First-principles data

Task: estimate the DFT-r2SCAN result for Sr3GaP3 (No. 64).
Answer: ΔEf -1.19 eV atom⁻¹

Q: What does DFT-r2SCAN give for K2VO2(PO4) (No. 11)?
A: The ΔEf is -2.50 eV atom⁻¹.

Task: estimate the DFT-r2SCAN result for tetragonal barium peroxide (No. 139).
Answer: ΔEf -2.09 eV atom⁻¹
In the lab, BaO2 (I4/mmm) shows a formation enthalpy of -634.2 kJ/mol (298 K, Kubaschewski thermochemical tables).

Q: What does r2SCAN+rVV10 give for Ra2Pt (No. 225)?
A: The ΔEf is -0.54 eV atom⁻¹.

Task: estimate the DFT-r2SCAN result for Na3Tb3ThCl16 (C2).
Answer: ΔEf -2.45 eV atom⁻¹

Task: estimate the r2SCAN+rVV10 result for body-centered tetragonal zinc(II) oxide.
Answer: ΔEf -1.63 eV atom⁻¹
Experimentally, ZnO (P63mc) has a formation enthalpy of -348.28 kJ/mol (298.15 K).

Task: estimate the DFT-r2SCAN result for neodymium oxyselenide (No. 164).
Answer: ΔEf -3.30 eV atom⁻¹

Task: estimate the r2SCAN+rVV10 result for sodium tetrachloropalladate(II) (No. 14).
Answer: ΔEf -1.50 eV atom⁻¹

Q: What does DFT-PBE give for Ce3Ta2Si3 (P63/mcm)?
A: The ΔEf is -0.44 eV atom⁻¹.

Task: estimate the DFT-r2SCAN result for potassium dihydrogen vanadate (No. 4).
Answer: ΔEf -1.94 eV atom⁻¹

Task: estimate the DFT-r2SCAN result for bismuth indate (No. 62).
Answer: ΔEf -1.53 eV atom⁻¹

Task: estimate the DFT-r2SCAN result for cesium aluminate (No. 227).
Answer: ΔEf -2.79 eV atom⁻¹

Q: What does r2SCAN+rVV10 give for MgInAlO4 (Imma)?
A: The ΔEf is -2.72 eV atom⁻¹.

Task: estimate the r2SCAN+rVV10 result for YAlO3 (R-3c).
Answer: ΔEf -3.69 eV atom⁻¹
Measurements on YAlO3 (perovskite, Pnma) find a formation enthalpy of -3.7589 eV/atom (298 K).

Task: estimate the DFT-r2SCAN result for ordered LaGa0.5Al0.5O3 (No. 148).
Answer: ΔEf -3.29 eV atom⁻¹

Task: estimate the r2SCAN+rVV10 result for Na5IO6 (No. 12).
Answer: ΔEf -1.51 eV atom⁻¹